## dicesium oxide (Cs2O) (space group R-3m), (11-20) surface plane, 6.4 Å thin film
HSE06@PBE results
CBM depth below vacuum: 1.45 eV
measured: Cs2O (R-3m): electron affinity = 0.6 eV (approximate)

## SbGaSe2Te (space group R3m), atomically thin sheet, 1 ML
PBE+D4 results
remark: doubtful
CBM depth below vacuum: 4.22 eV

## AlBN2, sheet
SCAN results
CBM depth below vacuum: 1.69 eV

## Ga2Te2ClI (space group P2/m), atomically thin sheet, 1 ML
PBE+D3(BJ) results
remark: doubtful
CBM depth below vacuum: 4.39 eV

## scotlandite (lead sulphite), (010) surface plane, 10.8 Å thin film
HSE06@PBE results
CBM depth below vacuum: 2.71 eV

## GaSe, sheet
HSE06@PBE results
CBM depth below vacuum: 3.34 eV

## La2O2Bi2Se3S, sheet
DFT-r2SCAN results
remark: doubtful
CBM depth below vacuum: 4.27 eV

## GeSiO4(100) surface (space group P21), 4.4 Å thin film
PBE0@PBE results
CBM depth below vacuum: 3.16 eV

## rhombohedral Bi2Se3 (space group R-3m), sheet, 3 layers
PBE+D3(BJ) results
CBM depth below vacuum: 5.10 eV

## SnGeS2 (space group Pmc21), atomically thin sheet, 2-layer-thick film
DFT (LDA) results
remark: doubtful
CBM depth below vacuum: 3.32 eV

## ceria (ceric oxide) (space group Fm-3m), (111) surface plane, 6.3 Å thin film
TPSS results
CBM depth below vacuum: 4.37 eV
measured: CeO2 (Fm-3m): electron affinity = 4 eV (from conduction band minimum versus vacuum)

## tungstenite (tungsten(IV) sulfide) (space group P63/mmc), atomically thin sheet, 5-layer-thick film
rev-vdW-DF2 results
CBM depth below vacuum: 4.28 eV
measured: WS2 (R3m): electron affinity = 3.62 eV (film, 1 layer, inverse photoemission with UPS)

## AsP(11-20) surface (space group R3m), 12.7 Å thin film
DFT-PBEsol results
CBM depth below vacuum: 4.73 eV

## hexagonal-diamond germanium(11-20) surface, 10.0 Å thick hydrogen-passivated film
DFT-HSE06 results
CBM depth below vacuum: 3.07 eV

## SiSSe (space group P3m1), sheet, 2 layers
r2SCAN+rVV10 results
remark: doubtful
CBM depth below vacuum: 5.46 eV

## monoclinic HfO2 (space group P21/c), (010) surface, 5.2 Å film
DFT-PBE results
CBM depth below vacuum: 1.98 eV
measured: HfO2 (phase not stated): electron affinity = 2.7 eV

## Al2InN3(11-20) surface (space group P3m1), 8.1 Å thin film
DFT-PBE results
CBM depth below vacuum: 4.10 eV

## InSbSeTe2 (space group R3m), atomically thin sheet, 2-layer-thick film
PBE+D3(BJ) results
remark: doubtful
CBM depth below vacuum: 4.32 eV

## CuPt-ordered Ga2PAs(11-20) surface, 5.9 Å thin film
PBEsol+D3(BJ) results
CBM depth below vacuum: 4.88 eV

## Al2PAs(010) surface (space group Cm), 6.0 Å thin film
DFT-PBE results
CBM depth below vacuum: 5.08 eV

## In3Ga2P3As2 (space group R3m), (11-20) surface, 6.1 Å film
DFT-r2SCAN results
CBM depth below vacuum: 4.66 eV

## GeSe2 (space group Fdd2), (100) surface, 6.9 Å film
revTPSS results
CBM depth below vacuum: 4.18 eV

## Al4TeSeO2, atomically thin sheet
DFT-r2SCAN results
remark: doubtful
CBM depth below vacuum: 3.97 eV

## GaB2N3(100) surface (space group Imm2), 5.4 Å thin film
rSCAN results
CBM depth below vacuum: 3.39 eV